First-principles data

Crystal  Symmetry  Functional  Mean atomic volume [Å3/atom]  measured
ScInO3  R-3  DFT-r2SCAN  12.2  -
bismuth indium tantalum oxide Bi3InTa4O16  P2  DFT-HSE06  13.5  -
BiSb3S6  R3m  r2SCAN+rVV10  24.8  -
niobium rhenium boride Nb2ReB2  P4/mbm  DFT-r2SCAN  12.0  -
zirconium titanium zinc nitride ZrTiZnN  Cmcm  DFT-r2SCAN  13.9  -
B2 YCd  Pm-3m  DFT-r2SCAN  26.1  volume = 25.72 Å³/atom (diffraction)
Gd3Ga  Pm-3m  DFT-r2SCAN  26.9  -
Sc6CoCu5 intermetallic  Immm  DFT-r2SCAN  16.8  -
Cs2Ba2(CO3)3  I213  r2SCAN+rVV10  17.0  -
CdSb2S4  C2/m  r2SCAN+rVV10  26.9  -
CaNi5Si3  Pnma  DFT-PBEsol  12.7  -
BaCaMg2P2F2  P4/nmm  DFT-r2SCAN  20.0  -
potassium magnesium fluoride K4MgF6  R-3c  r2SCAN+rVV10  16.0  -
hafnium zirconium nitride Hf5ZrN5  C2/m  DFT-r2SCAN  12.7  -
Ta2Fe3Ga intermetallic  P63/mmc  DFT-r2SCAN  13.7  -
Zn4Te3Se  Pmm2  HSE06+D3  26.1  -